Computed values

intermetallic Ru3Ir (space group P-3m1), biaxial ε∥ = +1%, (11-20) plane by PBEsol → mean density of states in a window of roughly ±0.2 eV centred on EF 0.833 states/eV per atom, strain energy 6.124 meV/atom, avg. in-plane stress (+ = tension) 7.337 GPa
ScCuTe2 (space group P3m1) by SevenNet-l3i5 (machine-learned potential) → bulk elastic modulus 57 GPa
Pb2NiWO6 (lead nickel tungsten oxide) (space group Fm-3m), uniaxial [001] strain of +2%, laterally clamped by PBEsol (remark: doubtful) → effective mass of electrons 0.72 m_e
WMoN2 (space group P3m1), at 2 GPa by PBEsol → mean density of states in a window of roughly ±0.2 eV centred on EF 0.335 states/eV per atom
Bi2GaSbTe6, atomically thin sheet, in the Bi2InSbTe6 lattice by PW91 (remark: doubtful) → ionisation energy 5.1 eV
W3MoTe8 (space group P-6m2) by rev-vdW-DF2 → a-axis length 3.535 Å, c-axis lattice parameter 28.20 Å, density 9.075 g/cm³, average nearest-neighbor distance ⟨dNN⟩ 2.735 Å
LaCuOSe (space group P4/nmm), biaxial ε∥ = -0.5%, (110) plane by PBEsol0 → computed lowest direct band-gap energy E_dir 3.337 eV [experiment: unstrained LaCuOSe (ZrCuSiAs type, P4/nmm): band gap 2.8 eV]
Nb2WMoS6Se2, atomically thin sheet by LDA → WF 6.1 eV
intermetallic CaZrAg2Pb2 (space group P-62m) by PET-MAD-S 1.6 (machine-learned potential) → frequency of the lowest Γ-point optical mode (negative values denote imaginary frequencies) 27.08 cm⁻¹
CrPbO4 (chromium lead oxide) (space group Cmmm), biaxial ε∥ = +1%, (001) plane by LAK → mean density of states in a window of roughly ±0.2 eV centred on EF 0.288 states/eV per atom, near-EF spin polarization 100 %, largest atomic spin magnetic moment 2.286 Bohr magnetons
hexagonal HfB2, uniaxially strained by -1.5% along [0001] by r2SCAN → mean atomic volume 10 Å^3/atom [experiment: unstrained HfB2 (P6/mmm): volume 9.90 Å³/atom (diffraction)]
NbSeTe (space group P6_3mc) by TPSS (remark: doubtful: it includes the strain energy of another functional's geometry) → heat of formation -0.6 eV atom⁻¹
MoReS3Se, atomically thin sheet, uniaxially strained by -0.75% along a shortest lattice vector by PBE → mean density of states in a window of roughly ±0.2 eV centred on EF 0.444 states/eV per atom
Li2MnO2F (space group Cc), biaxial ε∥ = +2%, (001) plane by HSEsol → largest atomic spin magnetic moment 3.766 Bohr magnetons
FeCoPd2 (space group Cmmm) by PET-OMat-S (machine-learned potential) → bulk elastic modulus 131 GPa
Bi2Sb2SeS2Te3, atomically thin sheet by HSEsol → ionisation energy 5.8 eV
NaLi3H4 (space group Pmmm), -1.5% biaxial strain in the (100) plane by HSE06@PBE → computed E_gap 4.5 eV
SrCaTiMnO6 (space group Pmmm), -0.75% biaxial strain in the (001) plane by PET-OMat-S (machine-learned potential) → mean atomic volume 11 Å^3/atom
rhombohedral FeF3, biaxial ε∥ = -1.5%, (0001) plane by HSE03 → computed E_gap 5.1 eV
Cs3Rb (space group Fm-3m), +2% biaxial strain in the (111) plane, other dimensions held by r2SCAN → mean density of states in a window of roughly ±0.2 eV centred on EF 0.994 states/eV per atom, avg. Fermi velocity vF 4.789 10⁵ m/s
Fe3NiB2 (iron nickel boride) (space group Fmm2), strained +1.2% in shear between [100] and [010] by MACE-MPA-0 (machine-learned potential) → strain energy 0.467 meV/atom, shear stress 1.387 GPa
Li2CdCrF7 (lithium cadmium chromium fluoride) (space group Ima2) by PBE+U → heat of formation -2.9 eV atom⁻¹
intermetallic Pd3Cu3Sn2 (space group R3m) by PBE → mean density of states in a window of roughly ±0.2 eV centred on EF 0.350 states/eV per atom
KSrNbSbO6 (space group F-43m) by MACE-MPA-0 (machine-learned potential) → polycrystalline longitudinal sound velocity 5.928 km s⁻¹, speed of sound (shear waves, polycrystal) 3.470 km s⁻¹, elastic Debye temperature θD 474.1 K